Simulation summary

Calculations on orthorhombic CCl2F2 in Fdd2, orthorhombic with DD-r2SCANH yield a calculated band gap of 10.33 eV.
Calculations on tetragonal Al2SSe2 in I41md, tetragonal with HSE yield a calculated band gap of 3.57 eV.
With HSE03, we obtain for hexagonal SrCuSn in P63/mmc, hexagonal a calculated band gap of 0.00 eV.
Calculations on HgGaSbTe in R3m with mBEEF yield a calculated band gap of 0.00 eV.
Calculations on rhombohedral NiSnF6 in R-3, rhombohedral (P = 5 GPa) with HSE yield a calculated band gap of 5.40 eV.
Calculations on c-BAs ([001] axis strained uniaxially by -2%) with DSH yield a calculated band gap of 1.49 eV. Experimentally, unstrained BAs (cubic (zinc blende), F-43m) has a band gap of 1.82 eV (single crystal, 300 K, UV-visible absorption).
With GGA-PBEsol, we obtain for In3AsS3 in Cm a calculated band gap of 0.27 eV.
Calculations on orthorhombic BeCd2Zn2Te5 in Imm2, orthorhombic with HISS yield a calculated band gap of 2.43 eV.
With r²SCAN, we obtain for cubic ScZrAl4 in F-43m, cubic (at the lattice parameters of ScZrGa4) a calculated band gap of 0.00 eV.
Calculations on tetragonal MgCd2Sn2Te5 in I-4m2, tetragonal with r²SCAN yield a calculated band gap of 0.33 eV.
With HSE, we obtain for rhombohedral RbRhS2 in R-3m, rhombohedral (at the lattice parameters of KRhS2) a calculated band gap of 2.15 eV.
Calculations on wurtzite GaN in P63mc, hexagonal with TM yield a calculated band gap of 1.88 eV. When GaN (P63mc) is measured, the band gap is 3.4 eV (hexagonal).